Simulation summary

## Sr2HfNbO6 (space group P4/mmm)
BLYP results
formation energy from the elements: -3.3 eV/atom

## t-tellurium
DFT (PBEsol) results
V/N: 32 Å³/atom
lab value: volume 33.94 Å³/atom (diffraction)

## Ca4Mn9O17 (space group C2)
DFT (r2SCAN) results
total magnetic moment per atom: 1.2 μB per atom

## indium monoantimonide (InSb)
MS2 results
bulk elastic modulus: 43 GPa
lab value: bulk modulus 46.2 GPa